1. 2H-InAs, (101̄0) facet, 14.9 Å thick film: HSE03 computed VBM–CBM gap 0.92 eV [experiment: InAs (wurtzite, P63mc): band gap 0.48 eV (nanostructure, 10 K, polarized photocurrent spectroscopy)]
2. ringwoodite (Mg₂SiO₄), neutral Mg vacancy defect, supercell of 56 atoms: GGA-PBEsol net μ_spin per cell 2 Bohr magnetons, highest spin magnetic moment among all atomic sites 0.173 Bohr magnetons
3. SiGeN₂O (space group P2₁), (100) facet, 4.8 Å thick film: DFT-LDA mean nearest-neighbour distance 1.644 Å, slab thickness d between the centres of the outermost atoms 3.222 Å, shortest interatomic distance 1.589 Å
4. CsRbSiBrI5 (space group Imm2), (010) surface, 15.9 Å film: MS2 ionization energy 5.83 eV
5. MgCd2Te3 (space group P3m1), (11-20) surface, 4.7 Å film: HSE06@PBE ionization energy 6.04 eV
6. SbFeO₃ (space group R3c), Pb substituting for Sb, sublattice concentration 1/6: WC (remark: doubtful) net μ_spin per cell 0.125 Bohr magnetons, highest spin magnetic moment among all atomic sites 3.579 Bohr magnetons
7. Al₂Ni₃Ti (space group P3̄m1), (112̄0) facet, 8.2 Å thick film: GGA-PBE (remark: doubtful: it includes the strain energy of another functional's geometry) surface formation energy 1.67 J/m2
8. CdBe4S3Se2 (space group R3m), (11-20) surface, 7.2 Å film: r2SCAN meta-GGA electron affinity χ 3.20 eV
9. Bi₂Na₂S₃O (space group Imm2): MACE-MPA-0 (machine-learned potential) (remark: doubtful: the cell and its end members may not have kept one structure) excess enthalpy over a mechanical mixture of I41/amd NaBiS₂ and I41/amd NaBiO₂ 85.15 meV atom⁻¹
10. CoNiSi2 (space group Pmm2), (110) surface, 6.5 Å film: r2SCAN+rVV10 (remark: doubtful) work function Φ 4.99 eV
11. GeSnSi₄N₈ (space group Pm): WC me* 0.46 m_0
12. TiN, Nb substituting for Ti, 6.25% Nb doping: r2SCAN meta-GGA a-axis length 4.252 Å, average distance from the impurity site to the 6 nearest atoms 2.170 Å, ΔV_atom/V_atom 0.859 %
13. RuCuBaAs₂ (space group I4̄m2): GGA-PBEsol density of states within about 0.4 eV of the Fermi energy 0.767 states/eV per atom
14. ordered W₀.₂₅Mo₀.₇₅O₃ (space group Cm), freestanding sheet, 2-layer slab: rev-vdW-DF2 mean nearest-neighbour distance 1.778 Å, thickness t measured between outermost atomic centres 13.55 Å, mean interlayer distance 7.207 Å
15. NbWSi4 (space group C2/m), (100) surface, 16.1 Å film: rev-vdW-DF2 (remark: doubtful: it includes the strain energy of another functional's geometry) surface formation energy 2.27 J/m2
16. TlLuAsCl (space group R3m), freestanding sheet, 4-layer slab: r2SCAN meta-GGA (remark: doubtful) electron affinity χ 5.04 eV